Calculated properties

* tetragonal Cu2ZnSnSe4 (copper zinc tin selenide) (space group I-42m): DFT-PBEsol atomic volume 22.7 Å³ per atom; vs observed: volume = 22.93 Å³/atom (diffraction)
* MgHg3SeTe3 (space group P4/mmm): DFT-PBEsol DOS within ~0.2 eV of EF 0.452 states/eV per atom
* trigonal TaNb2C3 (space group P-3m1), -0.8% (0001) biaxial strain: DFT-PBE strain perpendicular to the (0001) plane 0.571 %
* TaSbO5 (space group I4mm): mBJ (remark: doubtful) hole effective mass mh* harmonically averaged over directions 1.732 m_e
* orthorhombic AlB3N3P (space group Pmm2): PBE+D3(BJ) a-axis lattice constant 2.796 Å, unit-cell parameter b 6.553 Å, length of lattice vector c 5.009 Å, D_calc 2.395 g cm⁻³, average nearest-neighbor distance ⟨dNN⟩ 1.549 Å, shortest N nearest-neighbour distance 1.435 Å
* MoIr (space group P-3m1): DFT-r2SCAN atomic volume 15.1 Å³ per atom; vs observed: MoIr (Pmma): volume = 14.64 Å³/atom (diffraction)
* InN (indium(III) nitride), -0.75% strain applied along the [1-100] axis: DFT (LDA) atomic volume 15.2 Å³ per atom; vs observed: unstrained InN (P63mc): volume = 15.39 Å³/atom (diffraction)
* BaMnP2O7 (space group P-1): PBE+U atomic volume 13.9 Å³ per atom
* PtNi3Ge2Si2 (space group Pm), +2.4% biaxial strain in the (100) plane: AM05 atomic volume 13.6 Å³ per atom
* rhombohedral ZnSiN2 (zinc silicon nitride) (space group R3m), at 15 GPa: DFT-PBEsol calculated lowest direct bandgap 1.050 eV
* AuInSn (space group Cm): r2SCAN+rVV10 calculated energy band gap 0.00 eV
* tetragonal Ta3MnRu4C2 (space group P4/mbm): DFT-PBE magnetic moment 0.00 Bohr magnetons per atom
* alpha-tin(II) selenide (space group Pnma): rVV10 D_calc 5.703 g cm⁻³, average nearest-neighbor distance ⟨dNN⟩ 2.816 Å, a-axis lattice constant 11.86 Å, unit-cell parameter b 4.249 Å, length of lattice vector c 4.568 Å, avg. NN distance at the Se site (3 neighbors) 2.838 Å; vs observed: density = 6.18 g/cm³ (orthorhombic distorted rock salt, 300 K), a = 11.48, b = 4.15, c = 4.43 Å (orthorhombic Pnma layered, ceramic, 300 K, Pnma setting, XRD, on the paper's own axes)
* breithauptite (NiSb) (space group P63/mmc), started as P63/mmc: PET-OMat-S (machine-learned potential) atomic volume 17.5 Å³ per atom; vs observed: volume = 17.28 Å³/atom (diffraction)
* rhombohedral HfNiSi4 (space group R-3m): DFT-PBE DOS within ~0.2 eV of EF 0.342 states/eV per atom
* monoclinic ordered GeS0.125Se0.5Te0.375 (space group Pm): rev-vdW-DF2 hole effective mass mh* harmonically averaged over directions 0.318 m_e